DFT results

Formula, Symmetry, Method, Result, observed
monoclinic potassium yttrium tungstate, -, r2SCAN shifted to the HSE06 gap, n_∞ 2.05; optical permittivity ε_opt 4.20; RI at 589 nm 2.10; birefringence in the long-wavelength limit 0.046; double refraction for 589 nm light 0.049; Abbe's number 31, "refractive index = 2.053 (at 1060 nm, greatest principal value, Sellmeier fit to minimum-deviation measurements)"
Se4TeZr, C2/m, r2SCAN+rVV10 shifted to the HSE06 gap, n_∞ 3.95; optical permittivity ε_opt 15.6; RI at 589 nm 4.55; birefringence in the long-wavelength limit 1.100; double refraction for 589 nm light 1.463; absorption threshold for vertical transitions at α = 1 μm⁻¹ 1.24 eV, -
Ge2MgO5, C2/c, r2SCAN shifted to the HSE06 gap, n_∞ 1.81; optical permittivity ε_opt 3.27; RI at 589 nm 1.83; birefringence in the long-wavelength limit 0.028; double refraction for 589 nm light 0.030; Abbe's number 50, -
praseodymium oxyiodide (PrOI), P4/nmm, r2SCAN+rVV10 shifted to the HSE06 gap, n_∞ 2.13; optical permittivity ε_opt 4.52; RI at 589 nm 2.19; birefringence in the long-wavelength limit 0.101; double refraction for 589 nm light 0.111; Abbe's number 26, -
potassium tin selenide KSn2Se4, Cm, r2SCAN+rVV10 shifted to the HSE06 gap, n_∞ 2.47; optical permittivity ε_opt 6.09; RI at 589 nm 2.76; birefringence in the long-wavelength limit 0.078; double refraction for 589 nm light 0.079; absorption threshold for vertical transitions at α = 1 μm⁻¹ 2.29 eV, -
Ba5InTe6, C2/m, r2SCAN+rVV10 shifted to the HSE06 gap, n_∞ 2.97; optical permittivity ε_opt 8.81; RI at 589 nm 2.73; birefringence in the long-wavelength limit 0.432; double refraction for 589 nm light 0.097; absorption threshold for vertical transitions at α = 1 μm⁻¹ 0.54 eV, -
NaS3SbZn, P21/m, r2SCAN+rVV10 shifted to the HSE06 gap, n_∞ 2.41; optical permittivity ε_opt 5.79; RI at 589 nm 2.60; birefringence in the long-wavelength limit 0.377; double refraction for 589 nm light 0.519; absorption threshold for vertical transitions at α = 1 μm⁻¹ 2.86 eV, -
CoGa2O6Te, C2/c, r2SCAN+U shifted to the HSE06 gap, n_∞ 2.05; optical permittivity ε_opt 4.19; RI at 589 nm 2.10; birefringence in the long-wavelength limit 0.099; double refraction for 589 nm light 0.112; Abbe's number 25, -
C14H14Cl2N2OZn, P-1, r2SCAN+rVV10 shifted to the HSE06 gap, n_∞ 1.88; optical permittivity ε_opt 3.53; RI at 589 nm 2.04; birefringence in the long-wavelength limit 0.577; double refraction for 589 nm light 0.888; absorption threshold for vertical transitions at α = 1 μm⁻¹ 2.81 eV, -
Cu2Mg3O14Si4, C2/c, r2SCAN shifted to the HSE06 gap, n_∞ 1.88; optical permittivity ε_opt 3.53; RI at 589 nm 2.02; birefringence in the long-wavelength limit 0.137; double refraction for 589 nm light 0.186; absorption threshold for vertical transitions at α = 1 μm⁻¹ 2.22 eV, -
intermetallic Nb2Rh2GaBi, I-42d, r2SCAN shifted to the HSE06 gap, n_∞ 4.54; optical permittivity ε_opt 20.6; RI at 589 nm 6.26; birefringence in the long-wavelength limit 0.002; double refraction for 589 nm light 0.509; absorption threshold for vertical transitions at α = 1 μm⁻¹ 1.36 eV, -
C12H20Cl2N2OPt, P-1, r2SCAN+rVV10 shifted to the HSE06 gap, n_∞ 1.77; optical permittivity ε_opt 3.13; RI at 589 nm 1.81; birefringence in the long-wavelength limit 0.160; double refraction for 589 nm light 0.179; Abbe's number 29, -
rubidium protactinium fluoride RbPaF6, Cmme, r2SCAN+rVV10 shifted to the HSE06 gap, n_∞ 1.50; optical permittivity ε_opt 2.26; RI at 589 nm 1.52; birefringence in the long-wavelength limit 0.056; double refraction for 589 nm light 0.058; Abbe's number 60, -
zirconium diselenide (ZrSe2), I4/m, r2SCAN+rVV10 shifted to the HSE06 gap, n_∞ 3.06; optical permittivity ε_opt 9.34; RI at 589 nm 4.18; birefringence in the long-wavelength limit 0.332; double refraction for 589 nm light 0.739; absorption threshold for vertical transitions at α = 1 μm⁻¹ 1.42 eV, -
AcUN3, Pm-3m, r2SCAN shifted to the HSE06 gap+SOC, n_∞ 3.04; optical permittivity ε_opt 9.27; RI at 589 nm 3.69; absorption threshold for vertical transitions at α = 1 μm⁻¹ 1.94 eV; computed blueshift of the absorption onset from the bandgap 0.54 eV; absorption threshold for vertical transitions at α = 10 μm⁻¹ 2.25 eV, -
C18H42N4O4, P-1, r2SCAN+rVV10 shifted to the HSE06 gap, n_∞ 1.59; optical permittivity ε_opt 2.53; RI at 589 nm 1.60; birefringence in the long-wavelength limit 0.058; double refraction for 589 nm light 0.061; Abbe's number 65, -
lithium tartrate (C4H4Li2O6), P21/c, r2SCAN+rVV10 shifted to the HSE06 gap, n_∞ 1.60; optical permittivity ε_opt 2.55; RI at 589 nm 1.61; birefringence in the long-wavelength limit 0.160; double refraction for 589 nm light 0.168; Abbe's number 62, -
gallium vanadium oxide Ga2V3O8, C2/c, r2SCAN+U shifted to the HSE06 gap, n_∞ 2.18; optical permittivity ε_opt 4.75; RI at 589 nm 2.35; birefringence in the long-wavelength limit 0.153; double refraction for 589 nm light 0.436; absorption threshold for vertical transitions at α = 1 μm⁻¹ 2.00 eV, -
cesium mercury fluoride Cs3Hg2F7, I4/mmm, r2SCAN shifted to the HSE06 gap, n_∞ 1.63; optical permittivity ε_opt 2.64; RI at 589 nm 1.65; birefringence in the long-wavelength limit 0.003; double refraction for 589 nm light 0.001; Abbe's number 38, -
O11Te4Y2, C2/c, r2SCAN shifted to the HSE06 gap, n_∞ 2.08; optical permittivity ε_opt 4.32; RI at 589 nm 2.13; birefringence in the long-wavelength limit 0.234; double refraction for 589 nm light 0.261; Abbe's number 27, -
sodium strontium osmium chloride Na2SrOsCl8, P2/m, r2SCAN+rVV10 shifted to the HSE06 gap, n_∞ 1.83; optical permittivity ε_opt 3.37; RI at 589 nm 1.91; birefringence in the long-wavelength limit 0.088; double refraction for 589 nm light 0.150; absorption threshold for vertical transitions at α = 1 μm⁻¹ 1.96 eV, -
manganese titanium tin oxide MnTiSnO6, P42nm, r2SCAN+U shifted to the HSE06 gap, n_∞ 2.36; optical permittivity ε_opt 5.58; RI at 589 nm 2.49; birefringence in the long-wavelength limit 0.129; double refraction for 589 nm light 0.128; absorption threshold for vertical transitions at α = 1 μm⁻¹ 3.22 eV, -
AtH4P, P4/nmm, r2SCAN shifted to the HSE06 gap+SOC, n_∞ 2.22; optical permittivity ε_opt 4.91; RI at 589 nm 2.36; birefringence in the long-wavelength limit 0.043; double refraction for 589 nm light 0.052; Abbe's number 11, -
RbPaBi2, R-3m, r2SCAN+rVV10 shifted to the HSE06 gap, n_∞ 3.40; optical permittivity ε_opt 11.5; RI at 589 nm 3.56; birefringence in the long-wavelength limit 0.907; double refraction for 589 nm light 0.443; absorption threshold for vertical transitions at α = 1 μm⁻¹ 1.55 eV, -